Calculated properties

FePtNi2 (Pmm2) | DFT-PBEsol | atomic volume 12 Å³ per atom
hexagonal LuAP (#194), -1.5% biaxial strain in the (10-10) plane, other dimensions held | DFT-PBEsol | calculated min. direct gap 3.919 eV
rhombohedral SnSi9 (#160), +1.5% shear strain between [11-20] and [0001] | DFT-PBE | strain energy Es 0.673 meV/atom | shear stress 0.662 GPa
tetragonal Al3SbAs2 (#119) | PW91 | formation energy per atom -0.4 eV per atom
tetragonal AlGaP2 (#123) | SevenNet-l3i5 (machine-learned potential) | atomic volume 16 Å³ per atom
Na3Li3P2 (P3m1) | PET-MAD-S 1.6 (machine-learned potential) | atomic volume 19 Å³ per atom
hexagonal ReSeTe (#186), on the lattice of WSeTe | PBE+D3(BJ) | density of states within about 0.2 eV of the Fermi energy 0.955 states/eV per atom
trigonal PdCuCoSn (#156) | vdW-DF-C09 | formation energy per atom 0.2 eV per atom
tetragonal Pb3SnSe4 (#123), +0.8% uniaxial strain along [110] | PET-OMat-S (machine-learned potential) | strain energy Es 0.579 meV/atom | uniaxial stress (+ tensile, − compressive) 0.788 GPa
monoclinic CdZn3O4 (#6), +1.5% biaxial strain in the (001) plane | DFT-r2SCAN | me* 0.13 m_e
monoclinic Ir2PtNiSi4 (#6), +2.4% biaxial strain in the (100) plane | SevenNet-0 (machine-learned potential) | atomic volume 14 Å³ per atom
monoclinic CoPt3Ni4Si8 (#6) | PET-OMat-S (machine-learned potential) | Voigt–Reuss–Hill shear modulus 66.03 GPa | Hill Young's modulus EH 175.5 GPa | VRH Poisson's ratio 0.329 | polycrystalline longitudinal elastic wave velocity vl 5.498 km/s | transverse elastic wave velocity in the polycrystal 2.775 km/s | elastic-constant Debye temperature TD 390.4 K
tetragonal K3Cd2Cl7 (#139), -2.25% biaxial strain in the (100) plane | DFT-PBE | strain energy Es 5.572 meV/atom | direction-averaged in-plane stress σip (positive for tension) -1.221 GPa
GeSi2O6 (C2), +4.5% shear strain between [100] and [010] | GLLB-SC | me* 0.60 m_e
InAlP2 (P-4m2), +1% uniaxial strain along [110], other dimensions held | DFT (LDA) | calculated min. direct gap 1.312 eV [experiment: Al0.5In0.5P (alloy, F-43m): smallest direct gap = 2.69 eV (film, 5 K)]
In2GaAlO6 (Cm) | DFT-r2SCAN (remark: doubtful: two programs disagree under PBEsol) | hole effective mass (harmonic mean over directions) 2.365 m_e